{"compound": "Sr3La3Sc3Ge2SiO18", "space_group": "No. 143", "system": "pH: 7", "method": "a Pourbaix diagram (r2SCAN, with tabulated energies of ions and oxides)", "thermodynamic driving force for aqueous decomposition at pH 7 and a potential of 1.23 V [eV per atom]": 0.19, "mole fraction of constituent elements other than O and H leached or evolved as gas at 1.23 V, pH 7 [%]": 50, "volume ratio of oxygen-containing solid products to the parent phase at pH 7 and 1.23 V": 0.5}
{"compound": "Ba2PdO2N", "space_group": "No. 71", "method": "DFT-r2SCAN", "remark": "the magnetic order is undecided", "maximum local magnetic moment [μ_B]": 0.56, "spontaneous magnetization [T]": 0.11, "spin polarization ratio at the Fermi energy (absolute value) [%]": 81, "magnetic energy difference ΔE = E_other − EFM (lowest-energy other order) [meV per magnetic atom]": 0.0}
{"compound": "Li2Zr3N4", "space_group": "No. 186", "method": "DFT-r2SCAN", "bulk modulus B [GPa]": 136}
{"compound": "Cu6Al19Se32", "space_group": "Cm", "method": "DFT-r2SCAN", "remark": "the magnetic order is undecided", "maximum local magnetic moment [μ_B]": 0.09, "spontaneous magnetization [T]": 0.01, "spin polarization ratio at the Fermi energy (absolute value) [%]": 50}
{"compound": "Zr4W3Re5", "space_group": "R-3m", "system": "(10-17) surface", "method": "DFT-PBEsol", "surface energy per unit area [J/m^2]": 3.1}
{"compound": "CsLiAl4Sb2Te4", "space_group": "P1", "method": "optB86b-vdW", "net magnetic moment μ [μ_B/atom]": 0.0}
{"compound": "FeIr4Ga3", "space_group": "No. 146", "method": "DFT-r2SCAN", "net magnetic moment μ [μ_B/atom]": 0.6}
{"compound": "CaZn(CO3)2", "space_group": "No. 53", "method": "an estimate of Ce³⁺'s light (PBEsol ΔSCF and a learned potential's force constants, scaled to measurement)", "estimated Ce³⁺ 5d→4f emission energy [eV]": 3.07}
{"compound": "Sc6Cu2O", "space_group": "P21/c", "method": "r2SCAN+rVV10", "ΔEf [eV per atom]": -0.9}
{"compound": "CsCa2Cl5", "space_group": "No. 2", "method": "r2SCAN+rVV10", "D_calc [g/cm^3]": 2.30, "decomposition energy (negative if stable) [meV atom⁻¹]": 56, "cohesive energy (E_coh) [eV per atom]": 4.15}
{"compound": "Na2Li2ZnTeO6", "space_group": "No. 12", "method": "DFT-r2SCAN", "modulus of rigidity [GPa]": 58, "Young's modulus [GPa]": 141}
{"compound": "Ba7CuFe8As16O44", "space_group": "No. 6", "method": "r2SCAN+U", "bulk modulus B [GPa]": 64}
{"compound": "Sc4Te3Se", "space_group": "No. 65", "method": "DFT-r2SCAN", "ΔEf [eV per atom]": -1.4}
{"compound": "NiPS3", "space_group": "No. 12", "method": "r2SCAN+rVV10", "energy barrier for interlayer sliding [meV/Å^2]": 1.40, "energy barrier for interlayer sliding at the more resistant gap if two exist [meV/Å^2]": 1.40}
{"compound": "Pb8ThZr6TcO24", "space_group": "No. 146", "method": "DFT-r2SCAN", "remark": "the magnetic order is undecided", "net magnetic moment μ [μ_B/atom]": 0.1}
{"compound": "Ba2SrLaRu2Ta2O12", "space_group": "No. 134", "method": "DFT-r2SCAN", "remark": "the magnetic order is undecided", "maximum local magnetic moment [μ_B]": 0.32, "spontaneous magnetization [T]": 0.04, "spin polarization ratio at the Fermi energy (absolute value) [%]": 100, "magnetic energy difference ΔE = E_other − EFM (lowest-energy other order) [meV per magnetic atom]": 2.5}
{"compound": "CrAlSb2", "space_group": "No. 44", "method": "HSE06+D3", "theoretical Eg [eV]": 0.0}
{"compound": "CuSbS2", "space_group": "P3m1", "method": "DFT-r2SCAN", "ΔEf [eV per atom]": -0.2, "experimental value": "CuSbS2 (Pnma): formation enthalpy -119 kJ/mol (298 K, EMF)"}
{"compound": "Ti3Ta2Re4Pd (0 0 1) surface", "space_group": "No. 123", "method": "DFT-r2SCAN", "work function Φ [eV]": 4.0}
{"compound": "CuZnPS4", "space_group": "No. 82", "method": "the study of doping limits (r2SCAN, against HSE06's band edges)", "p-type pinning level E_pin − E_VBM [eV]": 0.23, "n-type dopability limit below the conduction-band minimum (CBM) [eV]": 1.93}
{"compound": "V3IrAl2 (11-20) surface", "space_group": "No. 191", "method": "DFT-PBEsol", "surface energy per unit area [J/m^2]": 2.5}
{"compound": "Ag2MgGeSe4", "space_group": "No. 82", "method": "HSEsol", "ΔEf [eV per atom]": -0.6}
{"compound": "Na3Cu3As2S6", "space_group": "No. 217", "method": "DFT-HSE06", "ΔEf [eV per atom]": -0.6}
{"compound": "Ag2GeTe2S", "space_group": "Cmc21", "method": "DFT-HSE06", "theoretical Eg [eV]": 0.7}
{"compound": "CsSbSe2", "space_group": "No. 15", "method": "DFT-r2SCAN", "volume [Å^3/atom]": 41, "experimental value": "CsSbSe2 (P21/c): volume 35.65 Å³/atom (diffraction)"}
{"compound": "Mg2Ti5C2N5 (0 1 0) surface", "space_group": "No. 71", "method": "DFT-r2SCAN", "surface energy per unit area [J/m^2]": 1.4}
{"compound": "AlTaN2", "space_group": "No. 194", "method": "TASK", "theoretical TASK band gap indirectness (E_dir − Eg) [eV]": 0.39}
{"compound": "BaSr2SiO5", "space_group": "No. 140", "method": "DFT-HSE06", "theoretical Eg [eV]": 5.5}
{"compound": "AcO", "space_group": "No. 156", "method": "r2SCAN+rVV10", "ΔEf [eV per atom]": -3.0}
{"compound": "Fe2NiPd", "space_group": "No. 51", "method": "DFT-r2SCAN", "volume [Å^3/atom]": 12}
{"compound": "Ba2Zr2TiO8", "space_group": "No. 8", "method": "DFT-r2SCAN", "volume [Å^3/atom]": 14}
{"compound": "AlVO3", "space_group": "R-3", "method": "DFT-HSE06", "maximum local magnetic moment [μ_B]": 1.50, "spontaneous magnetization [T]": 0.00, "magnetic energy difference ΔE = E_other − EFM (lowest-energy other order) [meV per magnetic atom]": -34}